{"formula": "platinum diselenide", "sg": "R-3m", "case": "2D sheet, 3L", "xc": "MS-PBEl", "E_vac − E_VBM [eV]": 5.21}
{"formula": "BaPd₆Ge₄", "sg": "P-6m2", "case": "neutral Ge-site vacancy (10-fold site), supercell size: 33 atoms", "xc": "DFT (PBEsol)", "near-Fermi-level density of states (DOS, window half-width ≈ 0.4 eV) [states/eV per atom]": 0.428}
{"formula": "Ga₃Al₂P₂As₃", "sg": "C2", "xc": "DFT (PBEsol)", "K0 [GPa]": 76}
{"formula": "Mg₃Si₂", "case": "slab cut parallel to the (100) plane, film thickness ~8 Å", "xc": "TM", "calculated bandgap [eV]": 0.00}
{"formula": "LaZnNiGe2", "sg": "I-4m2", "case": "Au substituting for Zn, 1 in 5", "xc": "HSE06 hybrid DFT", "near-Fermi-level density of states (DOS, window half-width ≈ 0.4 eV) [states/eV per atom]": 0.271}
{"formula": "K4AuCl3", "sg": "Pm-3m", "case": "Se substituting for Cl, 1 in 12", "xc": "r2SCAN meta-GGA", "net μ_spin per cell [μB]": 1, "maximum site-projected spin moment [μB]": 0.753}
{"formula": "Ni₂SeTe₂", "sg": "P-1", "case": "(001)-oriented surface, 9.9 Å thick film", "xc": "HSEsol", "electron work function [eV]": 4.92}
{"formula": "Ba₄O₃", "sg": "P-43m", "xc": "N12", "ΔEf [eV atom⁻¹]": -2.03}
{"formula": "HfCoAl₂", "sg": "P4/mmm", "case": "neutral B interstitial, supercell size: 32 atoms", "xc": "HSE06 hybrid DFT", "near-Fermi-level density of states (DOS, window half-width ≈ 0.4 eV) [states/eV per atom]": 0.347, "maximum site-projected spin moment [μB]": 1.252}
{"formula": "WTiO₄", "sg": "P2₁", "xc": "WC", "remark": "doubtful: it includes the strain energy of another functional's geometry", "ΔEf [eV atom⁻¹]": -2.54}
{"formula": "C38-type manganese aluminum germanide", "xc": "r2SCAN meta-GGA", "lattice constant a [Å]": 3.859, "lattice constant c [Å]": 5.975, "experiment": "a = 3.914 Å"}
{"formula": "SnWMoS₆", "sg": "Cm", "xc": "r²SCAN+D3(BJ)", "ΔEf [eV atom⁻¹]": -0.64}
{"formula": "tetragonal strontium hafnate", "sg": "I4/mcm", "case": "Bi-on-Hf substitution, 1 of 8 replaced", "xc": "DD-r²SCANH", "remark": "doubtful", "net μ_spin per cell [μB]": 0.500, "maximum site-projected spin moment [μB]": 0.112}
{"formula": "rock-salt CaO", "sg": "Fm-3m", "case": "K substituting for Ca, 1 in 16", "xc": "r2SCAN meta-GGA", "lattice constant a [Å]": 4.823, "average bond length at the dopant site (6 nearest neighbors) [Å]": 2.552, "volume change per atom [%]": 1.784}
{"formula": "SrCa₂Ga₂", "sg": "I4/mmm", "case": "(100)-oriented surface, 9.7 Å thick film", "xc": "HSEsol", "near-Fermi-level density of states (DOS, window half-width ≈ 0.2 eV) [states/eV per atom]": 0.609}
{"formula": "Ba₂Cu₂SSe₂", "sg": "C2/m", "case": "Pb-on-Cu substitution, 1 of 8 replaced", "xc": "DFT-LDA", "remark": "doubtful: it includes the strain energy of another functional's geometry", "substitution energy [eV]": 1.13}
{"formula": "Co2AlSi2", "sg": "P-3m1", "case": "Pd substituting for Al, 1 in 6", "xc": "MACE-MPA-0 (machine-learned potential)", "substitution energy [eV]": 1.16}
{"formula": "ZnVO₃", "sg": "Pnma", "case": "(100)-oriented surface, 10.2 Å thick film", "xc": "HSE06 hybrid DFT", "maximum site-projected spin moment [μB]": 1.020}
{"formula": "CBTSe", "sg": "Ama2", "xc": "HISS", "calculated largest gap near EF [eV]": 1.976, "calculated ε(lowest unoccupied) − ε(highest occupied) [eV]": 1.976, "experiment": "band gap 1.8 eV"}
{"formula": "Zr6MnSi2", "sg": "P-62m", "xc": "r2SCAN meta-GGA", "ΔEf [eV atom⁻¹]": -0.45}
{"formula": "SrPdZnGa₂", "sg": "I-4m2", "xc": "r²SCAN+D3(BJ)", "near-Fermi-level density of states (DOS, window half-width ≈ 0.4 eV) [states/eV per atom]": 0.455}
{"formula": "TaIrZn2", "sg": "F-43m", "case": "(110) surface, 6.5 Å film", "xc": "HSE06 hybrid DFT", "calculated bandgap [eV]": 0.00}
{"formula": "rubidium hexafluorobismuthate", "sg": "R-3", "case": "neutral O interstitial, 24-atom supercell, referenced to the pure elements", "xc": "HSE06 hybrid DFT", "ΔEf [eV]": 2.38}
{"formula": "CaIrP", "sg": "I4₁md", "xc": "DFT (PBEsol)", "near-Fermi-level density of states (DOS, window half-width ≈ 0.2 eV) [states/eV per atom]": 0.412, "G_Hill [GPa]": 41.40, "Young's modulus (Voigt–Reuss–Hill average) [GPa]": 111.8, "elastic stiffness coefficient c11 [GPa]": 170.5, "elastic stiffness coefficient c12 [GPa]": 70.29, "elastic stiffness coefficient c13 [GPa]": 111.5}